Simulation summary

Q: What does PW91 give for PbHgSSe in Pmm2 (remark: doubtful)?
A: The density of states within about 0.2 eV of the Fermi level is 0.096 states/eV per atom.

Q: What does DFT-PBEsol give for cubic AuAg$_{2}$Sn in #225 (remark: without LO-TO splitting)?
A: The top optical phonon is 130 cm⁻¹.

Q: What does DFT-r2SCAN give for a 2D form of TaMoS$_{2}$Se$_{2}$ (+1% biaxial strain in its plane)?
A: The work function is 5.8 eV.

Task: estimate the PET-OMat-S (machine-learned potential) result for cubic RbSrLaWO$_{6}$ in #216.
Answer: lowest optical phonon at the zone centre (negative if imaginary) -141.8 cm⁻¹

Task: estimate the SevenNet-0 (machine-learned potential) result for Ta2O5 in Pmmn (remark: doubtful).
Answer: energy relative to the Pmm2 structure -40.85 meV/atom

Task: estimate the DFT-PBE result for monoclinic GaAl$_{2}$N$_{3}$ in #8.
Answer: mean electron mass 0.27 electron masses

Task: estimate the PBE+U result for monoclinic MgMnSi$_{2}$O$_{6}$ in #15.
Answer: volume 12 Å³ per atom

Task: estimate the PBE+D3(BJ) result for MoVS4 in P-6m2.
Answer: net moment 0.1 μB per atom

Q: What does DFT-PBE give for rhombohedral TaAl$_{5}$ in #167 (+2.25% uniaxial strain along [0001], other dimensions held) (remark: doubtful)?
A: The energy relative to the unstrained cell is 6.700 meV/atom.

Experimentally, unstrained GaAs (F-43m) has a band gap of 1.43 eV (bulk).
Q: What does PBEsol+D3(BJ) give for 2H-GaAs (on the lattice of AlAs)?
A: The calculated smallest direct gap is 0.554 eV.

Q: What does PET-MAD-S 1.6 (machine-learned potential) give for orthorhombic Ba$_{2}$ZrTiO$_{6}$ in #38 (-1% uniaxial strain along [100])?
A: The volume is 14 Å³ per atom.

Q: What does DFT-PBE give for trigonal SiGe in #156?
A: The elastic constant C33 is 169.7 GPa and the elastic constant C44 is 46.55 GPa.

When unstrained AlSb (F-43m) is measured, the volume is 28.86 Å³/atom (diffraction).
Task: estimate the SevenNet-l3i5 (machine-learned potential) result for wurtzite AlSb (+0.5% biaxial strain in the (0001) plane).
Answer: volume 30 Å³ per atom

Task: estimate the DFT-PBE result for rhombohedral Mg$_{4}$HgO$_{5}$ in #166.
Answer: mean electron mass 0.37 electron masses

Q: What does PET-OMAD-S (machine-learned potential) give for Cu2ClBr in Amm2?
A: The volume is 17 Å³ per atom.

Task: estimate the DFT-PBEsol result for Mo6PtAl in Pm-3 (+2% uniaxial strain along [001]).
Answer: density 10.85 g/cm³, mean distance to the nearest neighbour 2.518 Å, shortest distance from Mo to its first shell of neighbours 2.413 Å, longest distance from Mo to its first shell of neighbours 3.066 Å and mean transverse strain -0.420 %